{"compound": "MnNi", "space_group": "P4/mmm", "measured": "volume 11.89 Å³/atom (diffraction)", "method": "PBE0", "cell volume per atom [Å³/atom]": 12.9}
{"compound": "zinc aluminate spinel", "measured": "shear modulus 95.1 GPa (gahnite, Voigt-Reuss-Hill average, Brillouin scattering), Young's modulus 230 GPa (ceramic), C11 295 GPa (spinel, single crystal, 298 K, Brillouin scattering), C12 163 GPa (spinel, single crystal, 298 K, Brillouin scattering)", "method": "r2SCAN+D4", "isotropic shear modulus [GPa]": 111, "aggregate Young's modulus [GPa]": 283, "isotropic Poisson's ratio": 0.281, "elastic stiffness coefficient c11 [GPa]": 310, "elastic stiffness coefficient c12 [GPa]": 170, "elastic stiffness coefficient c13 [GPa]": 170}